compound  symmetry  system  theory  remark  result  observed
Pd(IO₃)₂  Pbca, orthorhombic  -  rVV10  -  E_form -0.41 eV atom⁻¹  -
CdI2-type SnSe₂  -  -  DFT (r2SCAN)  -  cohesive energy 3.19 eV atom⁻¹  cohesive energy 3.03 eV per atom (heats of formation)
Gd₃Ga₅O₁₂  Ia3̄d, cubic  -  DFT (PBE)  -  E_form -2.49 eV atom⁻¹  -
Ag₄V₂O₇  Pbca, orthorhombic  -  RPBE  it relaxed far from the starting structure  theoretical smallest valence-to-conduction band separation at the same k-point 1.71 eV  -
Mn3Ta2O8  I41/a  -  DFT (r2SCAN)  -  spin magnetic moment of Mn 4.22 Bohr magnetons  -
YNiGe3  Cmmm  -  LAK  -  cell parameter a 4.134 Å; lattice parameter b 21.754 Å; c lattice constant 4.140 Å  a = 4.06, b = 21.529, c = 4.063 Å (SmNiGe3-type orthorhombic, powder XRD, on the paper's own axes)
Fe2VSn  Fm-3m  -  r2SCAN+rVV10  -  E_form 0.01 eV atom⁻¹  -
altaite (PbTe)  -  on the r2SCAN+rVV10 structure  QSGW with the vertex  -  theoretical smallest valence-to-conduction band separation at the same k-point 1.21 eV  smallest direct gap 0.32 eV (rocksalt, 300 K)